Formula  Symmetry  System  Theory  Remark  Result  measured
D022 VAl3  -  +3.6% biaxial strain in the (001) plane  DFT (LDA)  -  wavenumber of the lowest-lying optical phonon at the Brillouin zone centre (negative if imaginary) 209.9 cm^-1  -
ZrS2  No. 227  -  DFT-PBEsol  -  wavenumber of the lowest-lying optical phonon at the Brillouin zone centre (negative if imaginary) 59.95 cm^-1  -
Cd2AsBr  No. 156  -  MACE-MPA-0+D3(BJ) (machine-learned potential)  -  wavenumber of the lowest-lying optical phonon at the Brillouin zone centre (negative if imaginary) 25.72 cm^-1  -
dhcp Al  P63/mmc  +3% biaxial strain in the (0001) plane, other dimensions held  CHGNet 0.3.0 (machine-learned potential)  -  wavenumber of the lowest-lying optical phonon at the Brillouin zone centre (negative if imaginary) -57.57 cm^-1  -
vacancy-ordered double perovskite Cs2SnI6  -  +1% uniaxial strain along [001]  PET-OMAD-S+D3(BJ) (machine-learned potential)  -  wavenumber of the lowest-lying optical phonon at the Brillouin zone centre (negative if imaginary) 10.54 cm^-1  -
Ca3AsSb  No. 221  -  DFT-PBEsol  -  wavenumber of the lowest-lying optical phonon at the Brillouin zone centre (negative if imaginary) -61.76 cm^-1  -
beta-Si3N4  -  -  DFT (r2SCAN)  -  wavenumber of the lowest-lying optical phonon at the Brillouin zone centre (negative if imaginary) 185.1 cm^-1; relative permittivity εr (electronic contribution, averaged over directions) 4.005; orientationally averaged refractive index in the long-wavelength limit 2.001; birefringence (ne − no) 0.020  electronic permittivity = 4, refractive index = 2.05 (β, at 589 nm, least principal value, depends strongly on additives or impurities)
A-type Y2O3  No. 164  +1% biaxial strain in the (11-20) plane  DFT-PBEsol  -  wavenumber of the lowest-lying optical phonon at the Brillouin zone centre (negative if imaginary) 137.0 cm^-1; relative permittivity εr (electronic contribution, averaged over directions) 4.493  unstrained Y2O3 (Ia-3): electronic permittivity = 3.7 (from n squared)
FeMn2Ni  No. 123  -  DFT (LDA)  -  wavenumber of the lowest-lying optical phonon at the Brillouin zone centre (negative if imaginary) -68.19 cm^-1  -
WC-type WN  -  -  DFT-PBEsol  -  wavenumber of the lowest-lying optical phonon at the Brillouin zone centre (negative if imaginary) 480.5 cm^-1  -
NaLiCu2S2  No. 71  -  DFT-PBEsol  -  wavenumber of the lowest-lying optical phonon at the Brillouin zone centre (negative if imaginary) -26.25 cm^-1  -
ZnHgSe2  No. 115  -  PET-OMAD-S (machine-learned potential)  -  wavenumber of the lowest-lying optical phonon at the Brillouin zone centre (negative if imaginary) 34.47 cm^-1  -
ReSeTe  -  two-dimensional structure  DFT-PBE  -  wavenumber of the lowest-lying optical phonon at the Brillouin zone centre (negative if imaginary) 136.4 cm^-1  -
PbCdSe2  No. 166  -  DFT-PBE  -  wavenumber of the lowest-lying optical phonon at the Brillouin zone centre (negative if imaginary) 49.39 cm^-1  -
Au3Bi2  No. 164  -  SevenNet-0 (machine-learned potential)  -  wavenumber of the lowest-lying optical phonon at the Brillouin zone centre (negative if imaginary) 33.54 cm^-1  -
Bi3Te2Se  P3m1  -  GFN1-xTB (tight binding)  -  wavenumber of the lowest-lying optical phonon at the Brillouin zone centre (negative if imaginary) 13.08 cm^-1  -
MgGeN2  No. 156  +3% uniaxial strain along [0001]  MACE-MPA-0 (machine-learned potential)  -  wavenumber of the lowest-lying optical phonon at the Brillouin zone centre (negative if imaginary) 146.1 cm^-1  -
Li2Ni2CS  No. 99  -  MACE-MPA-0 (machine-learned potential)  -  wavenumber of the lowest-lying optical phonon at the Brillouin zone centre (negative if imaginary) 75.59 cm^-1  -
Mg3Hg5O8  No. 6  -  MACE-MPA-0 (machine-learned potential)  -  wavenumber of the lowest-lying optical phonon at the Brillouin zone centre (negative if imaginary) 16.80 cm^-1  -
Na2BaNI  No. 123  -  DFT-PBEsol  -  wavenumber of the lowest-lying optical phonon at the Brillouin zone centre (negative if imaginary) 48.41 cm^-1  -
YLuAl2O6  No. 121  at 15 GPa  DFT (r2SCAN)  -  wavenumber of the lowest-lying optical phonon at the Brillouin zone centre (negative if imaginary) -178.0 cm^-1  -
Si2CGe  No. 122  +2% biaxial strain in the (001) plane, other dimensions held  GFN1-xTB (tight binding)  -  wavenumber of the lowest-lying optical phonon at the Brillouin zone centre (negative if imaginary) 152.4 cm^-1  -
K2PdBr4  No. 123  -  DFT-PBEsol  -  wavenumber of the lowest-lying optical phonon at the Brillouin zone centre (negative if imaginary) 47.31 cm^-1  -
hexagonal close-packed Ir  -  -  DFT-PBE  -  wavenumber of the lowest-lying optical phonon at the Brillouin zone centre (negative if imaginary) 123.6 cm^-1  -
CuAsPCl  No. 156  -  DFT (LDA)  -  wavenumber of the lowest-lying optical phonon at the Brillouin zone centre (negative if imaginary) 44.90 cm^-1  -
Y2AlInN4  No. 160  -  DFT-PBEsol  -  wavenumber of the lowest-lying optical phonon at the Brillouin zone centre (negative if imaginary) 90.21 cm^-1  -
KScTi2O6  Fm-3m  -  DFT-PBE  -  wavenumber of the lowest-lying optical phonon at the Brillouin zone centre (negative if imaginary) -323.2 cm^-1  -
HfW2MoN4  P-3m1  -  MACE-MPA-0 (machine-learned potential)  -  wavenumber of the lowest-lying optical phonon at the Brillouin zone centre (negative if imaginary) 72.89 cm^-1  -
EuPbTe2  No. 166  -  SevenNet-0 (machine-learned potential)  -  wavenumber of the lowest-lying optical phonon at the Brillouin zone centre (negative if imaginary) 41.52 cm^-1  -
NbTiO4  No. 65  -  DFT-PBE  -  wavenumber of the lowest-lying optical phonon at the Brillouin zone centre (negative if imaginary) 117.3 cm^-1  -
cubic RbPbBr3  -  -  DFT (r2SCAN)  -  wavenumber of the lowest-lying optical phonon at the Brillouin zone centre (negative if imaginary) -30.59 cm^-1  -
BaSrZr2O6  No. 38  -  rigid-ion Morse (force field)  doubtful  wavenumber of the lowest-lying optical phonon at the Brillouin zone centre (negative if imaginary) 75.84 cm^-1  -